Simulation summary

* cubic cesium lead bromide, -1.5% [110] uniaxial strain: LAK m$_h$* (harmonic average over directions) 0.212 mₑ, strain energy per atom 0.432 meV atom⁻¹, σ$_{uniaxial}$ (tensile > 0) -0.204 GPa [observed: unstrained CsPbBr3 (Pnma): hole mass = 0.24 m_e (single crystal, angle-resolved photoelectron spectroscopy)]
* GeSiO$_4$ (space group P2$_1$), biaxially strained by -3.6% in the (100) plane: PBE (remark: doubtful) m$_h$* (harmonic average over directions) 2.742 mₑ
* titanium orthosilicate (space group F$\bar{4}$3m), shear strain of +3.6% between the [110] and [001] directions: r²SCAN (remark: doubtful) m$_h$* (harmonic average over directions) 1.633 mₑ
* VTaO$_5$ (space group Pm), at a pressure of 10 GPa: r²SCAN m$_h$* (harmonic average over directions) 1.748 mₑ
* RbNaSe (space group Cmcm): PBE (remark: doubtful) m$_h$* (harmonic average over directions) 0.793 mₑ
* LiSbO2 (space group P3m1), at 4 GPa: PBE+D3(BJ) m$_h$* (harmonic average over directions) 0.249 mₑ
* ZnSnO$_2$ (space group P4mm): PBE+D3(BJ) (remark: doubtful) m$_h$* (harmonic average over directions) 1.099 mₑ
* Zn$_4$CdMg$_3$O$_8$ (space group Pm): PBEsol m$_h$* (harmonic average over directions) 0.671 mₑ
* WMo3O8 (space group P-6m2), +2% uniaxial strain along [1-100]: r2SCAN+rVV10 m$_h$* (harmonic average over directions) 0.549 mₑ
* rutile GeO2 (space group P42/mnm): PBE m$_h$* (harmonic average over directions) 1.334 mₑ
* NbBiPb$_2$O$_6$ (space group Amm2), biaxially strained by -2% in the (010) plane: mBJ m$_h$* (harmonic average over directions) 0.752 mₑ
* BST50 (space group P4/mmm): PBE (remark: doubtful) m$_h$* (harmonic average over directions) 1.194 mₑ
* 24R-silicon carbide (space group R3m), ε$_{biax}$ = +3% in the (0001) plane, all other strains zero: GFN1-xTB (tight binding) m$_h$* (harmonic average over directions) 0.759 mₑ, strain energy per atom 31.07 meV atom⁻¹, average in-plane stress (σ$_{xx}$ + σ$_{yy}$)/2 (tensile > 0) 13.78 GPa [observed: unstrained SiC (α, hexagonal, P63mc): hole mass = 1 m_e]
* GaYO3 (space group R-3c), on the lattice of GaInO3: PBE m$_h$* (harmonic average over directions) 1.653 mₑ
* La$_3$GeN$_3$O$_2$ (space group Fmm2): r²SCAN m$_h$* (harmonic average over directions) 1.116 mₑ
* Al$_2$GaIn$_4$P$_7$ (space group R3m), -3% [0001] uniaxial strain, lateral dimensions fixed: PBEsol m$_h$* (harmonic average over directions) 0.233 mₑ, strain energy per atom 9.656 meV atom⁻¹, σ$_{uniaxial}$ (tensile > 0) -4.453 GPa
* yttrium oxide (space group Ia$\bar{3}$), in the In$_2$O$_3$ lattice: PBEsol m$_h$* (harmonic average over directions) 2.239 mₑ
* phosphorus pentafluoride (space group P6$_3$/mmc): r2SCAN+D3(BJ) (remark: doubtful) m$_h$* (harmonic average over directions) 7.989 mₑ
* NbTaAlYO$_8$ (space group P2), +2% [010] uniaxial strain: PBE m$_h$* (harmonic average over directions) 1.797 mₑ, strain energy per atom 1.791 meV atom⁻¹, σ$_{uniaxial}$ (tensile > 0) 2.576 GPa
* AsNbS$_4$ (space group I$\bar{4}$): PBE+D3(BJ) m$_h$* (harmonic average over directions) 0.492 mₑ
* tantalum pentoxide (space group Pmmn), biaxially strained by -1% in the (010) plane: PBE m$_h$* (harmonic average over directions) 2.198 mₑ, strain energy per atom 3.208 meV atom⁻¹, average in-plane stress (σ$_{xx}$ + σ$_{yy}$)/2 (tensile > 0) -3.856 GPa
* SiO2 (space group P6222), +1% biaxial strain in the (11-20) plane: PBE (remark: doubtful) m$_h$* (harmonic average over directions) 2.936 mₑ
* Ge$_3$Si$_7$ (space group R3m): PBE m$_h$* (harmonic average over directions) 0.152 mₑ
* HfZrTi2O8 (space group Cmm2), -1% uniaxial strain along [100]: AM05 m$_h$* (harmonic average over directions) 2.059 mₑ
* BaPbHf2O6 (space group Pmm2), +0.8% uniaxial strain along [001]: SCAN (remark: doubtful) m$_h$* (harmonic average over directions) 1.651 mₑ
* Y$_2$GeSiO$_7$ (space group C2/m), C2/m ordered phase, 100% dissimilar pairs: PBE (remark: doubtful) m$_h$* (harmonic average over directions) 2.899 mₑ
* SiSe2 (space group C2): PBEsol m$_h$* (harmonic average over directions) 1.178 mₑ
* SnGeSi$_2$O$_8$ (space group Imm2): PBE m$_h$* (harmonic average over directions) 1.452 mₑ
* SnGeSSe (space group Pm), biaxially strained by -1.5% in the (001) plane: rVV10 m$_h$* (harmonic average over directions) 0.273 mₑ, strain energy per atom 3.157 meV atom⁻¹, average in-plane stress (σ$_{xx}$ + σ$_{yy}$)/2 (tensile > 0) -1.333 GPa
* Zn$_2$SnMgO$_4$ (space group Cm): LDA m$_h$* (harmonic average over directions) 1.387 mₑ
* Ba4HfZrTi2O12 (space group Amm2): r²SCAN (remark: doubtful) m$_h$* (harmonic average over directions) 1.357 mₑ
* PbFCl-type CaFCl, biaxially strained by +1.2% in the (100) plane: revPBE (remark: doubtful) m$_h$* (harmonic average over directions) 6.170 mₑ